At the DFT (PBEsol) level, tetragonal Pt2CuAl intermetallic (P4/mmm, No. 123) (remark: without LO-TO splitting) shows an ω_max(Γ) of 266 1/cm.
According to DFT (PBE), trigonal WMoCSi (P3m1, No. 156) has a density of states within about 0.2 eV of the Fermi energy of 0.343 states/eV per atom and an average Fermi velocity of 4.380 10⁵ m/s.
According to DFT (PBEsol), cubic sodium hexafluorophosphate (NaPF6) (Fm-3m, No. 225) (remark: without LO-TO splitting) has an ω_max(Γ) of 813 1/cm.
At the PBEsol+D3 level, rutile zinc difluoride (+3% biaxial strain in the (001) plane) shows an elastic strain energy of 8.106 meV atom⁻¹ and a mean in-plane stress (negative in compression) of 4.238 GPa.
According to DFT (PBEsol), half-Heusler LiAlSi has a softest optical mode frequency at q = 0 (negative if unstable) of 349.0 1/cm.
At the DFT (PBEsol) level, antifluorite disodium sulfide shows a volumetric mass density of 1.882 g cm⁻³, a mean nearest-neighbour distance of 2.817 Å, a unit-cell parameter a of 6.506 Å and an average distance from the Na site to its 4 nearest neighbors of 2.817 Å. In the lab, Na2S (Fm-3m) shows a density of 1.856 g/cm³ (293 K) and a = 6.526 Å (antifluorite).
According to r2SCAN meta-GGA, cubic NiMo intermetallic (Pm-3m, No. 221) (on the lattice of WMo) (remark: doubtful) has an average Fermi velocity of 3.352 10⁵ m/s, a Drude plasma energy ħω_p averaged over directions of 6.296 eV and a direction-averaged ρλ of 4.973 10⁻¹⁶ Ω m².
According to r2SCAN meta-GGA, cubic sodium gold antimonide NaAu2Sb (Fm-3m, No. 225) has a density of states within about 0.2 eV of the Fermi energy of 0.271 states/eV per atom and an average Fermi velocity of 8.429 10⁵ m/s.
At the MACE-MPA-0 (machine-learned potential) level, hexagonal lithium gold germanide LiAuGe (P63/mmc, No. 194) shows a G_VRH of 23.31 GPa, a modulus of elasticity (Hill average) of 63.22 GPa, a VRH Poisson's ratio of 0.356, a longitudinal sound velocity vl (polycrystalline) of 3.404 km/s, a transverse sound velocity vt of the polycrystalline aggregate of 1.609 km/s and a Debye temperature from elastic wave velocities of 209.6 K.
At the PET-OMat-S (machine-learned potential) level, antifluorite disodium oxide shows a mean phonon thermal conductivity κph at a temperature of 300 K of 6.787 W m⁻¹ K⁻¹ and an isotopically pure lattice thermal conductivity κ_pure at room temperature, averaged over x, y and z of 6.788 W m⁻¹ K⁻¹.
According to DFT (PBEsol), CuAu-ordered Ga0.5Al0.5As (P-4m2, No. 115) has a unit-cell parameter a of 4.010 Å, a unit-cell parameter c of 5.663 Å, a volumetric mass density of 4.496 g cm⁻³, a mean nearest-neighbour distance of 2.454 Å, a shortest As–neighbor distance in the first coordination shell of 2.453 Å and a maximum first-shell As–neighbour separation r_max of 2.456 Å.
According to WC, tetragonal Li2CP2 (I4/mmm, No. 139) has an enthalpy of formation of 0.1 eV atom⁻¹.
According to DFT (PBEsol), hexagonal yttrium scandium boride YSc3B8 (P6/mmm, No. 191) has a cell volume per atom of 10 A^3/atom.
At the HSE06@PBE level, LiNbO2 (P63/mmc) (+0.75% biaxial strain in the (0001) plane) shows a computed energy band gap of 2.4 eV.
According to DFT (PBEsol), rocksalt sodium bromide (Fm-3m, No. 225) has a cell volume per atom of 26 A^3/atom. Experimentally, it has a volume of 26.65 Å³/atom (305 K, diffraction).
According to PET-OMAD-S (machine-learned potential), tetragonal BaAgTeF (P4/nmm, No. 129) has an elastic constant C44 of 15.47 GPa, a VRH Poisson's ratio of 0.343, a longitudinal sound velocity vl (polycrystalline) of 3.109 km/s, a transverse sound velocity vt of the polycrystalline aggregate of 1.520 km/s and a Debye temperature from elastic wave velocities of 176.2 K.
According to DFT (PBEsol), tetragonal IrAgNiAl3 intermetallic (P4mm, No. 99) has an enthalpy of formation of -0.6 eV atom⁻¹.
At the DFT (PBEsol) level, Pt (Fm-3m) (at 2.5 GPa) shows a unit-cell parameter a of 3.906 Å, a volumetric mass density of 21.75 g cm⁻³, a mean nearest-neighbour distance of 2.762 Å, a shortest Pt–neighbor distance in the first coordination shell of 2.762 Å, a maximum first-shell Pt–neighbour separation r_max of 2.762 Å and a relative volume change of -0.842 %. As measured, Pt (Fm-3m) at ambient pressure has a density of 21.4 g/cm³ (at STP). As measured, Pt (cubic, Fm-3m) at ambient pressure has a = 3.92 Å.
At the DFT (PBEsol) level, cubic elemental silver (Ag) (Fm-3m, No. 225) shows an EPC constant λ of 0.122 and a conduction-electron mean free path at room temperature of 52.48 nm. When Ag (Fm-3m) is measured, the electron–phonon coupling constant is 0.1 (empirical, from tunnelling, Tc and specific heat).
At the DFT (PBE) level, B1 lithium hydride shows a VRH Poisson's ratio of 0.076, a longitudinal sound velocity vl (polycrystalline) of 10.67 km/s, a transverse sound velocity vt of the polycrystalline aggregate of 7.227 km/s and a Debye temperature from elastic wave velocities of 1174 K. Experimentally, LiH (Fm-3m) has a Poisson's ratio of 0.106 (isotropic average of measured elastic constants), a longitudinal speed of sound of 10.05 km/s (polycrystal, 298 K, 7Li isotope, ultrasound), a transverse speed of sound of 6.75 km/s (polycrystal, 298 K, 7Li isotope, ultrasound) and a Debye temperature of 1135 K (from elastic constants, from ultrasonic elastic constants).
According to DFT (PBE), cubic ordered NaI0.25Cl0.75 (Pm-3m, No. 221) has a transverse sound velocity vt of the polycrystalline aggregate of 2.160 km/s and a Debye temperature from elastic wave velocities of 240.3 K.
At the DFT (PBEsol) level, trigonal gold copper germanide AuCuGe2 (P-3m1, No. 164) shows a Debye temperature from elastic wave velocities of 225.9 K.
According to DFT (PBEsol), macedonite (lead titanium oxide) (at 10 GPa) (remark: doubtful) has a unit-cell parameter c of 3.910 Å and a relative volume change of -8.862 %. In the lab, PbTiO3 (P4mm) at ambient pressure shows a = 3.901, c = 4.15 Å (300 K, synchrotron powder XRD).
According to DFT (PBEsol), hexagonal WC (P-6m2) (+2.25% biaxial strain in the (10-10) plane) has a softest optical mode frequency at q = 0 (negative if unstable) of 527.6 1/cm, an EPC constant λ of 0.136 and a conduction-electron mean free path at room temperature of 26.98 nm.